Measurements on CuBS2 (I-42d) find a band gap of 3.61 eV (powder, UV-Vis diffuse reflectance).
Task: estimate the GGA-PBEsol result for chalcopyrite CuBS2.
Answer: calculated smallest direct gap 1.62 eV

Q: What does HSE06 hybrid DFT give for Nb12WO33 (space group C2)?
A: The calculated smallest direct gap is 3.58 eV.

Task: estimate the HSE06 hybrid DFT result for In3 Ru1 (space group P42/mnm).
Answer: calculated smallest direct gap 1.08 eV and calculated SOC-corrected band gap 0.56 eV

Q: What does HSE06 hybrid DFT give for KNaCdO2 (space group C2/m)?
A: The calculated smallest direct gap is 2.51 eV and the calculated SOC-corrected band gap is 2.51 eV.

Task: estimate the r2SCAN meta-GGA result for Al1 La1 O6 Te1 (space group P-31c).
Answer: calculated smallest direct gap 4.66 eV

Task: estimate the HSE06 hybrid DFT result for CaLaMgTaO6 (space group Pc).
Answer: calculated smallest direct gap 5.89 eV

Task: estimate the HSE06 hybrid DFT result for ordered Hf0.25Ti0.75O2 (space group P2/c).
Answer: calculated smallest direct gap 4.60 eV, calculated SOC-corrected band gap 4.48 eV, D_calc 5.85 g/cm³ and ΔE vs. competing phases 40 meV per atom

Q: What does r2SCAN meta-GGA give for Mn1 O1 Sb1 Sm1 (space group P4/nmm) (remark: 4f levels left out)?
A: The calculated smallest direct gap is 1.05 eV.